monoclinic PtNb₂Se₆ (platinum niobium selenide) [C2/m], 1 GPa; rev-vdW-DF2; DOS within ~0.2 eV of EF: 0.213 states/eV per atom
C3S8 [P-1]; LDA; hole effective mass (harmonic mean over directions): 1.011 mₑ
orthorhombic TaNbAs₂ (tantalum niobium arsenide) [Imm2], (001)-plane biaxial strain: -2.4%; r²SCAN; energy relative to the unstrained structure: 21.42 meV atom⁻¹; average of the two in-plane principal stresses (tension taken as positive): -8.372 GPa
hexagonal Fe₃Sn intermetallic [P6₃/mmc]; GGA-PBEsol; lattice constant a: 5.351 Å; lattice parameter c: 4.254 Å; crystallographic density Dx: 9.012 g/cm³; mean nearest-neighbour distance: 2.499 Å; shortest bond length from Fe to its first coordination sphere: 2.440 Å; maximum distance from Fe to its first-shell neighbors: 2.912 Å [experimental value: a = 5.464, c = 4.353 Å (powder, X-ray diffraction)]